Computed values

In3P2Sb in #44 by PBEsol → volume per atom 28.0 A^3/atom
zirconium germanate in #88, (001) facet, 7.9 Å thick by LDA → electron affinity (EA) 4.12 eV
cubic cadmium fluoride, (111) facet, 9.5 Å thick by PBEsol → calculated smallest valence-to-conduction band gap at the same k-point 3.229 eV; vs experimental value: bulk CdF2 (Fm-3m): smallest direct gap 8.4 eV
Ga2ZnLi6 in #12 by PET-OMat-S (machine-learned potential) → elastic-constant Debye temperature T_D 243.3 K
MoSTe, sheet by PBEsol → m_e* 0.64 mₑ
GaAlN2 in #123 by PBEsol → ε(0) 30.5
NbTa4C5 in #12, (100) facet, 13.7 Å thick by vdW-DF-C09 (remark: doubtful: it includes the strain energy of another functional's geometry) → surface energy γ 3.95 J/m²
Ta10Ge3Si3 in #42, neutral tantalum-site vacancy (next to 2 Ge, 3 Si and 6 Ta), supercell size: 32 atoms by AM05 → mean density of states in a window of roughly ±0.4 eV centred on E_F 0.370 states/eV per atom
GaAl2N3 in #156, cadmium at the aluminum position (site 1 of 4), 1/16 substitution by r2SCAN → a-axis length 3.146 Å, unit-cell parameter c 15.31 Å, doped-site bond distance d_avg, averaged over the 4 nearest neighbours 2.153 Å, change in average atomic volume 1.902 %
cubic perovskite yttrium orthoaluminate by mBJ → calculated E_gap 3.98 eV
Pb2SSe in #166, neutral selenium-site vacancy, 28-atom cell, μ_i = μ_i(pure element) by PET-OMAD-S (machine-learned potential) → formation enthalpy 2.24 eV
NbTiO4 in #119 by WC → volume per atom 12.2 A^3/atom
ZnCdMg2Te4 in #156, neutral tellurium-site vacancy (next to 4 Mg), supercell size: 32 atoms by HSE06@PBE → calculated largest E_g near the Fermi energy 1.598 eV, calculated highest occupied to lowest unoccupied eigenvalue gap 1.598 eV
LaIrSi3 in I4mm, Al substituting for Si (5-fold site), 16.7% Al by r2SCAN → a-axis length 4.313 Å, unit-cell parameter c 9.922 Å, doped-site bond distance d_avg, averaged over the 5 nearest neighbours 2.642 Å, change in average atomic volume 1.677 %
NbTi2N3 in #71, (010) facet, 4.3 Å thick by PBE → nearest-neighbor distance averaged over all atoms 2.109 Å, height difference between the highest and lowest nuclei in the film 2.313 Å, minimum atomic pair distance r_min 2.099 Å
vanadium(III) oxychloride in #59, selenium at the chlorine position, 25% Se-doped, under +1.5% (001) epitaxial strain by rVV10 → a-axis length 3.429 Å, b 3.790 Å, unit-cell parameter c 7.845 Å, doped-site bond distance d_avg, averaged over the 2 nearest neighbours 2.363 Å, change in average atomic volume 1.932 %